Compound & Symmetry & Case & Theory & Remark & Result & lab value \\
\hline
L12 PdCu3 & Pm-3m & - & MEAM (force field) & - & relative energy vs. the I4/mmm polymorph 9.61 meV per atom & - \\
InB3As2SbP & #6 & - & HISS & - & mean atomic volume 18.6 Å^3/atom & - \\
HgScAu2Si2 & #187 & ε_biax = +3% in the (0001) plane & WC & - & density of states within about 0.2 eV of the Fermi energy 0.313 states/eV per atom & - \\
CuMgZnAlS4 & #82 & - & PET-MAD-S 1.6 (machine-learned potential) & - & E_f -1.16 eV per atom & - \\
TiCu2Al & #99 & - & DFT (PBEsol) & - & lowest zone-center optical phonon frequency (negative if imaginary) 181.5 cm⁻¹; 300 K lattice-scattering resistivity in the basal plane 23.74 μΩ cm; phonon-limited electrical resistivity ρc at room temperature 22.01 μΩ cm; electron-phonon interaction constant lambda 0.411; electron mean free path (EMFP) at room temperature 5.656 nm & - \\
K3AgO2 & #72 & - & r²SCAN+D3(BJ) & doubtful: it includes the strain energy of another functional's geometry & E_f -1.09 eV per atom & - \\
ordered CsVTe0.5S0.5Se2 & #1 & - & N12 & doubtful: it relaxed to a cell whose proportions differ from the given one's by over 8% & mean atomic volume 31.9 Å^3/atom & - \\
Nb & #70 & ε_biax = +1.5% in the (010) plane & DFT (r2SCAN) & - & mean atomic volume 18.6 Å^3/atom & unstrained Nb (Im-3m): volume 18.07 Å³/atom (diffraction) \\
In7As2Sb5 & #160 & +1.5% [11-20] uniaxial strain & DFT (PBEsol) & - & lowest zone-center optical phonon frequency (negative if imaginary) 19.94 cm⁻¹ & - \\
ordered AlP0.4As0.6 & #119 & - & GFN1-xTB (tight binding) & - & modulus of rigidity (Hill average) 31.53 GPa; Young's modulus E in the Hill approximation 82.03 GPa; second-order elastic constant C11 118.7 GPa; second-order elastic constant C12 31.96 GPa; second-order elastic constant C13 55.20 GPa; second-order elastic constant C33 95.91 GPa & - \\
FeCu4S4 & #121 & - & PET-OMat-S (machine-learned potential) & - & modulus of rigidity (Hill average) 26.38 GPa; Young's modulus E in the Hill approximation 70.85 GPa; second-order elastic constant C11 103.4 GPa; second-order elastic constant C12 57.64 GPa; second-order elastic constant C13 62.97 GPa; second-order elastic constant C33 102.3 GPa & - \\
PtAl4 & #166 & - & PET-OMat-S (machine-learned potential) & - & mean atomic volume 16.1 Å^3/atom & - \\
MgMn5SSe5 & #8 & - & SevenNet-0 (machine-learned potential) & not the ground state; without LO-TO splitting & highest-frequency Γ mode without LO–TO splitting 218 cm⁻¹ & - \\
ZnScS2 & #166 & - & BEEF-vdW & - & E_f -1.19 eV per atom & - \\
Au3SF2 & #71 & - & DFT (LDA) & - & density of states within about 0.2 eV of the Fermi energy 0.248 states/eV per atom & - \\
TaMoPt4 & Pmmm & - & r²SCAN+SOC & - & E_f -0.57 eV per atom & - \\